Simulation summary

According to r²SCAN, NbPt [Pnma] has a magnetization M of 0.00 μB/atom.
At the r²SCAN+D4 level, Bi2Sb2Te3Se3 [R-3m] shows a calculated Eg of 0.00 eV.
According to r²SCAN+rVV10, KPS3 [R3m] has a magnetization M of 0.00 μB/atom.
According to r²SCAN+U, Fe2O(AsO4) [P21/c] has a largest local moment of 3.70 μ_B, a magnetization of 0.00 T and an energy by which FM order is favored over the best competing order of -88 meV per magnetic atom.
According to rev-vdW-DF2, SCl8 [Cm] has a calculated direct band gap of 2.02 eV.
At the HSE level, CsAcO2 [R-3m] shows a calculated Eg of 3.74 eV.
According to r²SCAN+rVV10, CsBi2BS5 [C2/m] (no spin) has an enthalpy of formation of -0.66 eV atom⁻¹.
At the r²SCAN level, In2Se3 [R3m] shows an enthalpy of formation of -0.69 eV atom⁻¹. In experiments on it, the formation enthalpy is -275.8 kJ/mol (recommended value from an assessment of experiments).
At the r²SCAN level, CsMnFeF6 [Imma] shows a calculated density of 4.05 g cm⁻³, a signed distance to the hull of all other phases (positive above) of -21 meV/atom, an atomisation energy per atom of 4.42 eV atom⁻¹ and an electronic DOS g(EF) of 0.10 per eV per atom.
At the r²SCAN+U level, LiCdCoF6 [C2/c] shows a magnetization M of 0.00 μB/atom.
At the r²SCAN+U level, MnCO3 [P6322] shows a largest local moment of 4.32 μ_B, a magnetization of 0.00 T and an energy by which FM order is favored over the best competing order of -9.5 meV per magnetic atom. Measurements on MnCO3 (calcite, R-3c) find an ordered moment of 5 μB (for Mn).
According to r²SCAN, Ba2Sc2O5 [Pbam] has a calculated density of 5.24 g cm⁻³, a signed distance to the hull of all other phases (positive above) of 18 meV/atom and an atomisation energy per atom of 6.35 eV atom⁻¹.